NbPtGe [P6$_3$mc, hexagonal]; PBEsol; (ρλ)_ab: 13.97 10⁻¹⁶ Ω m²; ρλ figure of merit for c-axis transport: 13.70 10⁻¹⁶ Ω m²; Poisson's ratio (Hill): 0.356; polycrystalline P-wave velocity: 4.606 km/s; shear sound speed (polycrystalline): 2.175 km/s; Debye temperature from elastic constants: 289.9 K
Rb$_2$BeO$_2$ [I4/mmm, tetragonal], constrained to the K$_2$BeO$_2$ lattice; PBE0; calculated minimum vertical band gap: 5.166 eV
Ta$_5$NbIr$_2$Ni$_4$ [I4/mmm, tetragonal]; PBEsol; volume: 14 Å^3/atom
perovskite lanthanum scandate; r²SCAN+D3(BJ)-ATM; volume: 13 Å^3/atom; vs experimental value: volume 13.31 Å³/atom (diffraction)
Zr2VGa3 [R-3m]; PBEsol; compression modulus: 135 GPa
MgCuAl [Imma, orthorhombic]; optB86b-vdW; electronic density of states near the Fermi level (within about 0.4 eV): 0.274 states/eV per atom
BaZnOTe [P6$_3$mc, hexagonal]; r²SCAN+D3(BJ); heat of formation: -1.9 eV/atom
LaIr2Ga2 [I4/mmm]; HISS+SOC; electronic density of states near the Fermi level (within about 0.2 eV): 0.355 states/eV per atom
Ca$_3$SeO$_6$ [R$\bar{3}$, rhombohedral]; HSE06; crystal density: 4.037 g/cm³; mean nearest-neighbour (NN) spacing: 1.950 angstrom; unit-cell edge length a: 5.634 angstrom; cell length c: 13.25 angstrom; average distance d$_{avg}$ from Ca to the 6 nearest atoms: 2.388 angstrom
Zn$_2$Ge$_2$PAs$_3$ [C2, monoclinic]; PBEsol; volume: 22 Å^3/atom
La$_2$Pd$_2$PBiO$_2$ [P4mm, tetragonal]; PET-OMAD-S (machine-learned potential) (remark: doubtful: it relaxed to a cell whose proportions differ from the given one's by over 8%); volume: 19 Å^3/atom
Y$_4$Si$_3$Ge$_5$ [C2, monoclinic]; PET-OMAD-S (machine-learned potential); shear sound speed (polycrystalline): 2.105 km/s; Debye temperature from elastic constants: 259.0 K
Al$_4$P$_3$As [R$\bar{3}$m, rhombohedral]; MACE-MPA-0 (machine-learned potential); heat of formation: -0.3 eV/atom
ScZr$_2$Si [I$\bar{4}$m2, tetragonal], constrained to the ScZr$_2$Al lattice; HSE06; calculated E$_g$: 0.0 eV
NaSrSeCl [R3m, rhombohedral]; HSE06+BSE; index of refraction at 589 nm (excitons included): 2.150
Ti$_2$TaCu [P4/mmm, tetragonal]; OFR2; electronic density of states near the Fermi level (within about 0.2 eV): 1.251 states/eV per atom; mean Fermi speed: 3.153 10⁵ m/s
Ce2NBi [P4/nmm]; HSE06; electronic density of states near the Fermi level (within about 0.2 eV): 0.478 states/eV per atom; near-E$_F$ spin polarization: 88.69 %; largest local spin magnetic moment μ$_{spin}$: 0.928 μ_B
Sr2PbSnO [P4/mmm]; PBEsol; Hill-averaged shear modulus G$_H$: 28.58 GPa; isotropic Young's modulus in the Voigt–Reuss–Hill (VRH) scheme: 72.52 GPa; Poisson's ratio (Hill): 0.269; polycrystalline P-wave velocity: 3.672 km/s; shear sound speed (polycrystalline): 2.066 km/s; Debye temperature from elastic constants: 232.1 K
Hf$_2$GaSi$_3$ [R$\bar{3}$m, rhombohedral]; PBEsol; electronic density of states near the Fermi level (within about 0.2 eV): 0.483 states/eV per atom; Hill-averaged shear modulus G$_H$: 22.44 GPa; isotropic Young's modulus in the Voigt–Reuss–Hill (VRH) scheme: 63.75 GPa; elastic modulus C$_{11}$: 158.0 GPa; elastic modulus C$_{12}$: 119.3 GPa; elastic modulus C$_{13}$: 117.4 GPa
BeHg4Se5 [I-4], -2% biaxial strain in the (001) plane; r2SCAN; total energy per atom referenced to zero strain: 3.528 meV atom⁻¹; half-trace of the in-plane stress tensor (compression negative): -1.083 GPa
MgZn4 [I4/m]; rMS-RPBEl; electronic density of states near the Fermi level (within about 0.2 eV): 0.306 states/eV per atom
W$_5$TiAl$_2$ [P$\bar{4}$m2, tetragonal]; PBEsol; electronic density of states near the Fermi level (within about 0.2 eV): 0.480 states/eV per atom; Hill-averaged shear modulus G$_H$: 130.5 GPa; isotropic Young's modulus in the Voigt–Reuss–Hill (VRH) scheme: 331.8 GPa; elastic modulus C$_{11}$: 488.4 GPa; elastic modulus C$_{12}$: 117.1 GPa; elastic modulus C$_{13}$: 127.0 GPa
lanthanum oxyselenide [I4/mmm, tetragonal], biaxially strained by +0.5% in the (001) plane; PET-OMat-S (machine-learned potential); total energy per atom referenced to zero strain: 0.523 meV atom⁻¹; half-trace of the in-plane stress tensor (compression negative): 0.732 GPa
YNiC$_2$ [Amm2, orthorhombic]; PBEsol+DMFT; maximum PM-phase persistent d-shell moment: 0.034 μ_B; largest instantaneous d-shell magnetic moment: 1.058 μ_B; quasiparticle mass renormalisation: 1.072